First-principles data

PET-OMat-S (machine-learned potential) run on Mo2C (Pnnm) finished: cell volume per atom = 12 A^3/atom
DFT (r2SCAN) run on hexagonal Ca1 Cu2 Si1 (P63/mmc) finished: cell volume per atom = 18 A^3/atom
DFT (r2SCAN) run on hexagonal B6 Hf1 V2 (P6/mmm) finished: cell volume per atom = 9 A^3/atom
r2SCAN+D3(BJ) run on monoclinic Hf1 S3 Se3 Sn1 Ti1 (Cm) finished: cell volume per atom = 23 A^3/atom
MACE-MPA-0 (machine-learned potential) run on tetragonal In1 Sc1 Zr1 (I4mm) (remark: doubtful: it relaxed to a cell whose proportions differ from the given one's by over 8%) finished: cell volume per atom = 23 A^3/atom
PET-OMAD-S (machine-learned potential) run on tetragonal Cu1 Pt2 Ti3 (P4/mmm) finished: cell volume per atom = 15 A^3/atom
HISS run on hexagonal Ru1 Sn8 (P-62m) finished: cell volume per atom = 25 A^3/atom
rVV10 run on monoclinic Mo1 S8 Ti2 Zr1 (C2/m) finished: cell volume per atom = 20 A^3/atom
hybrid DFT (HSE06) run on tetragonal O4 Ra2 Zr1 (I4/mmm) finished: cell volume per atom = 18 A^3/atom
DFT-PBEsol run on monoclinic Pt5 Sn1 (C2/m) finished: cell volume per atom = 16 A^3/atom
optB88-vdW run on tetragonal zirconium monosulfide (I41md) finished: cell volume per atom = 18 A^3/atom; vs measured: ZrS (P4/nmm): volume 19.88 Å³/atom (diffraction)
PET-MAD-S 1.6 (machine-learned potential) run on hexagonal Ag1 Au1 Mg3 Rh1 Y3 (P-6) finished: cell volume per atom = 23 A^3/atom
TM run on orthorhombic Ir1 Li2 Mg1 (Fmmm) finished: cell volume per atom = 14 A^3/atom
DFT-PBEsol run on scheelite lutetium orthovanadate finished: cell volume per atom = 11 A^3/atom; vs measured: LuVO4 (I41/amd): volume 12.80 Å³/atom (298 K, diffraction)
DFT (LDA) run on orthorhombic F7 In1 Lu1 Sc1 (Immm) finished: cell volume per atom = 14 A^3/atom
r2SCAN+SOC run on hexagonal Al6 La2 Zn3 (P-62m) finished: cell volume per atom = 20 A^3/atom
DFT-PBEsol run on cubic Ba1 Hf1 O6 Pb1 Zr1 (F-43m) finished: cell volume per atom = 14 A^3/atom
DFT-PBEsol run on tetragonal Co3 Pd1 (I4/mmm) finished: cell volume per atom = 12 A^3/atom
DFT-PBEsol run on orthorhombic Ni1 Sc3 Zn2 (Cmmm) finished: cell volume per atom = 17 A^3/atom
MACE-MPA-0 (machine-learned potential) run on ThCr2Si2-type BaRu2As2 (I4/mmm) finished: cell volume per atom = 22 A^3/atom
PET-OMAD-S (machine-learned potential) run on YScGe2 (Pmc21) finished: cell volume per atom = 20 A^3/atom
DFT (r2SCAN) run on orthorhombic Li1 Na1 Te1 (Pnma) finished: cell volume per atom = 24 A^3/atom; vs measured: volume 25.07 Å³/atom (diffraction)
MACE-MPA-0 (machine-learned potential) run on orthorhombic distrontium cuprate (Immm) finished: cell volume per atom = 15 A^3/atom; vs measured: volume 14.54 Å³/atom (diffraction)
DFT-PBEsol run on In3Bi3Te5Se (Cm) finished: cell volume per atom = 32 A^3/atom
r2SCAN+rVV10 run on orthorhombic Ga1 P1 Sr1 (Pnma) finished: cell volume per atom = 24 A^3/atom
r2SCAN+D3(BJ) run on monoclinic Al1 Ga2 N3 Zr6 (C2/m) finished: cell volume per atom = 16 A^3/atom
PET-MAD-S 1.6 (machine-learned potential) run on orthorhombic Br1 I3 K2 Te1 (Fmm2) finished: cell volume per atom = 42 A^3/atom
DFT (LDA) run on monoclinic Nb9 Zr2 (C2/m) finished: cell volume per atom = 18 A^3/atom
hybrid DFT (HSE06) run on triclinic Fr1 Ga1 S1 Se1 (P-1) finished: cell volume per atom = 35 A^3/atom
MS2 run on orthorhombic P1 Sb2 Y3 (Fmmm) finished: cell volume per atom = 27 A^3/atom
DFT (r2SCAN) run on Ba3La3YO9 (R3) finished: cell volume per atom = 19 A^3/atom
PET-OMat-S (machine-learned potential) run on tetragonal Fe2 Mn1 Ni3 (P4/nmm) finished: cell volume per atom = 11 A^3/atom